Computed values

| Crystal | Symmetry | Theory | Result | observed |
|---|---|---|---|---|
| BaNbF6 | R-3m | r2SCAN | other spins edge below the valence band top 5.58 eV; other spins edge above the conduction band bottom 0.44 eV | - |
| MgTiRhIn | P4mm, #99 | r2SCAN | electrons per atom (filled shells, In 5p) 2.7; band centre from the Fermi level (filled shells, In 5p) -3.23 eV | - |
| K2Ni3S4 | Fmmm, #69 | r2SCAN | volume 21 Å³ per atom | K2Ni3S4 (Fddd): volume = 20.80 Å³/atom (diffraction) |
| Hf3TaB4 | Pm, #6 | r2SCAN | bulk modulus 223 GPa | - |
| Zr2IrPdCu2Al2 | P-4m2, #115 | r2SCAN | wavelength (dip in reflectance) 620 nm; reflectance (dip in reflectance) 40 % | - |
| SrCeS3 | Pnma, #62 | r2SCAN | distance to the next valence band 0.00 eV | - |
| Mg2In3TiS8 | R-3m, #166 | r2SCAN | site moments (Ti) 0.80 μB | - |
| C44H26 | P-1, #2 | r²SCAN+rVV10 shifted to the HSE06 gap | refractive index at long wavelengths 2.12; electronic permittivity 4.51; refractive index at 589 nm 2.43; birefringence at long wavelengths 0.851; birefringence at 589 nm 1.384; onset of direct absorption at 1 per μm 2.46 eV | - |
| C18H20N2O14S2 | P-1, #2 | r²SCAN+rVV10 | shear modulus 5.0 GPa; Young's modulus 13.9 GPa; Poisson ratio 0.38; density 1.73 g/cm³; hydrostatic bulk modulus 17.1 GPa; universal anisotropy index 6.8 | - |
| SrGaPaO5 | C2/c, #15 | r2SCAN | energy above hull 70 meV/atom; cohesive energy 6.33 eV/atom; density 6.21 g/cm³; formation energy with spin-orbit coupling -3.196 eV/atom | - |
| BaNbF7 | Pa-3, #205 | r²SCAN with spin–orbit coupling | valence spin splitting 0.00 meV; valence spin splitting coefficient α 0.00 eV Å; conduction spin splitting 0.00 meV; conduction spin splitting coefficient α 0.00 eV Å | - |
| Fe3RhIr | Cmcm | r2SCAN | magnetic moment 2.3 μB per atom | - |
| Sc5MgSn3 | P63/mcm, #193 | r2SCAN | volume 23 Å³ per atom | - |
| GeP7 | P21/c, #14 | r2SCAN | volume 22 Å³ per atom | - |
| Cs3BaMg2H9 | P-3m1, #164 | r2SCAN | electron mass (in the ab plane) 0.55 m_e; electron mass (along c) 0.53 m_e | - |
| NH4TlCl4 | I41/a | r²SCAN+rVV10 | elastic constant (C11) 23.5 GPa; elastic constant (C12) 14.3 GPa; elastic constant (C13) 12.6 GPa; elastic constant (C33) 26.1 GPa; elastic constant (C44) 5.6 GPa; elastic constant (C66) 8.2 GPa | - |